First-principles data

Q: What does HSE06 give for Hg3GeI2 [Cmce]?
A: The calculated smallest direct gap is 1.69 eV and the calculated band gap in the presence of spin-orbit coupling is 1.52 eV.

Task: estimate the r²SCAN result for cubic La4O [Pm-3m, no. 221].
Answer: ΔH_f -1.20 eV/atom

Q: What does r2SCAN+U+rVV10 give for hexagonal chromium(III) iodide [P6_3/mcm, no. 193]?
A: The r2SCAN+U BTE 4ph share of heat-carrying phonon scattering at T = 300 K is 21.6 % and the mean free path at which the normalized cumulative κ_ph reaches 0.5 at 300 K in r²SCAN+U BTE calculations is 28.4 nm.

Q: What does r²SCAN give for orthorhombic In3GeO6 [Cmc2_1, no. 36]?
A: The average volume per atom is 12.9 Å3/atom.

Q: What does r²SCAN give for BiScS3 [R3c]?
A: The average volume per atom is 24.0 Å3/atom.

Q: What does r2SCAN+rVV10 give for CaGaP [Pnma]?
A: The ΔH_f is -0.95 eV/atom.

Q: What does r²SCAN give for a (120)-oriented tetragonal Ir4Tc surface [I4/m, no. 87]?
A: The surface energy γ is 3.13 J/m^2.

Task: estimate the r2SCAN+U result for MnV4O12 [C2].
Answer: total magnetic moment per atom 0.00 μ_B/atom

Q: What does r²SCAN give for a (11-20)-oriented hexagonal CrSr3S5 surface [P6_3/mcm, no. 193]?
A: The surface energy γ is 0.64 J/m^2.

Q: What does Boltzmann equation in r2SCAN give for Cu2Al2SeS3 [C2]?
A: The wave-like tunneling fraction of the lattice thermal conductivity at 300 K from the Boltzmann transport equation with r2SCAN is 1.83 %, the highest-to-lowest directional ratio of lattice thermal conductivity κ_l at 300 K obtained by solving the BTE with r2SCAN force constants is 1.23, the smallest eigenvalue of the κ_L tensor at 300 K (r2SCAN-BTE) is 5.47 W/mK, the average phonon broadening relative to mode frequency at 300 K from the BTE with the r2SCAN functional is 2.43 % and the average κ_L at 300 K (BTE, r2SCAN) is 6.16 W/mK.

Q: What does r²SCAN give for BaGaBi2 [C2/c]?
A: The mean interband contribution to Im ε between 800 and 2500 nm is 16.4, the ⟨σ_abs⟩/V over the 700–1350 nm band for a small sphere in H₂O is 4.6 μm² per μm³ and the ⟨σ_abs⟩/V over the 400–700 nm band for a small sphere in H₂O is 12.7 μm² per μm³.

Q: What does Boltzmann equation in the hybrid HSE06 give for monoclinic FeCu2Na3O6 [C2/m, no. 12]?
A: The proportion of lattice thermal conductivity due to interband phonon tunnelling at 300 K (Boltzmann transport, HSE06) is 4.33 % and the average phonon linewidth-to-frequency ratio at 300 K from the Boltzmann transport equation with HSE06 is 1.54 %.

Q: What does B3LYP give for rhombohedral lithium tantalate [R-3c, no. 167]?
A: The calculated E_gap is 5.05 eV.
In experiments on LiTaO3 (R3c), the band gap is 4.7 eV.

Task: estimate the r2SCANh result for trigonal HfLaSbO6 [P312, no. 149].
Answer: calculated smallest direct gap 5.11 eV, density ρ 6.88 g/cm³ and E_compound − E_competing phases 38 meV per atom

Q: What does r²SCAN give for the (010) surface of La4MgTi3O12 [P-1]?
A: The surface energy γ is 1.27 J/m^2.

Q: What does r²SCAN give for tetragonal Al4Ni15V [P4/mmm, no. 123]?
A: The TDDFT absorption depth at 30.4 nm is 18.7 nm, the TDDFT absorption depth at 58.4 nm is 10.6 nm, the R(30.4 nm) from TDDFT is 0.79 % and the R(58.4 nm) from TDDFT is 9.1 %.

Task: estimate the r2SCANh result for Er3Al5O12 [Ia-3d] (remark: 4f levels left out).
Answer: calculated E_gap 6.22 eV

Q: What does HSE06 give for AgZn2InS4 [I-42m]?
A: The average volume per atom is 22.2 Å3/atom.

Task: estimate the r²SCAN result for Gd2O3 [Ia-3].
Answer: B_0 142 GPa
In the lab, it shows a bulk modulus of 134 GPa (powder, equation of state).

Q: What does r2SCAN+U+rVV10 give for trigonal CrScCl6 [P-31c, no. 163]?
A: The ΔH_f is -1.92 eV/atom.

Task: estimate the r²SCAN result for a (100)-oriented orthorhombic Ag2Mg2Li surface [Cmcm, no. 63].
Answer: surface energy γ 0.89 J/m^2

Task: estimate the Boltzmann equation in the hybrid HSE06 result for monoclinic NbCuO3 [C2/m, no. 12].
Answer: proportion of lattice thermal conductivity due to interband phonon tunnelling at 300 K (Boltzmann transport, HSE06) 17.84 %, κ_L anisotropy (max/min) at 300 K from the HSE06 phonon BTE 2.53, smallest principal value of the HSE06 BTE lattice thermal conductivity tensor at 300 K 1.68 W/mK, average phonon linewidth-to-frequency ratio at 300 K from the Boltzmann transport equation with HSE06 4.02 % and average lattice thermal conductivity at 300 K (HSE06) 2.66 W/mK

Q: What does r²SCAN give for monoclinic Rh3Y2La2 [C2/m, no. 12]?
A: The total magnetic moment per atom is 0.00 μ_B/atom.

Q: What does r2SCAN+U give for Cu2ZnMn3O8 [P4332]?
A: The mean free path at which the normalized cumulative κ_ph reaches 0.5 at 300 K in r²SCAN+U BTE calculations is 71.1 nm, the r2SCAN+U BTE 4ph share of heat-carrying phonon scattering at T = 300 K is 4.8 % and the fraction of bulk lattice thermal conductivity retained at a grain size of 50 nm (300 K, r2SCAN+U) is 45.7 %.